DFT results

| Formula | Space group | System | Functional | Remark | Result | lab value |
|---|---|---|---|---|---|---|
| Zr5Si4 | P41212 | interstitial F | DFT-PBEsol | - | single-atom fluorine binding energy in the host 2.86 eV; effective volume of one added fluorine atom 8.1 Å3; change in total cell magnetisation on addition of one fluorine atom 0.00 μB | - |
| CaCu5-type Ni5La | - | - | r2SCAN+rVV10 | - | cell volume per atom 13.8 Å3/atom | volume 14.42 Å³/atom (diffraction) |
| ordered In0.875Al0.125P | F-43m, No. 216 | B_i defect | r2SCAN+rVV10 | may include the filling of a band | single-atom boron binding energy in the host -3.84 eV | - |
| ZnGa2GeN4 | I-42m | - | DFT-HSE06 | - | calculated E_g (direct) 2.99 eV; calculated E_g (with SOC) 2.99 eV | ZnGa2GeN4 (alloy, P63mc): band gap 3.02 eV |